DFT results

PET-OMAD-S (machine-learned potential) gives HfSnSiO6 (P2, no. 3) (+1% uniaxial strain along [010]) a volume of 19.9 A^3/atom.

DFT (PBEsol) gives MoTiN2 (Cc, no. 9) (+1.5% biaxial strain in the (100) plane) a volume of 9.8 A^3/atom.

As measured, unstrained AuBr (I41/amd) has a volume of 27.85 Å³/atom (diffraction). optB88-vdW predicts that I-AuBr (+3% biaxial strain in the (001) plane) has a volume of 30.1 A^3/atom.

DFT (PBE) gives Ti3CN2 (Immm, no. 71) a volume of 9.8 A^3/atom.